Benchmark for Na2CaV4O12 (P4/nbm)

### Band gap
| source | value | notes |
|---|---|---|
| r2SCAN | 3.25 eV | calculated |
| HSEsol | 4.29 eV | calculated |
| r2SCAN+U | 3.28 eV | calculated |
| r2SCAN+rVV10 | 3.13 eV | calculated |
| HSE06 | 4.44 eV | calculated |
| LDA | 2.79 eV | calculated |
| PBE | 2.82 eV | calculated |
| PBEsol | 2.82 eV | calculated |
| experiment | 2.92 eV | powder |

### Lattice constant a
| source | value | notes |
|---|---|---|
| PBEsol | 10.35 Å | calculated |
| experiment | 10.438 Å | powder diffraction |

### Lattice constant c
| source | value | notes |
|---|---|---|
| PBEsol | 4.963 Å | calculated |
| experiment | 4.939 Å | powder diffraction |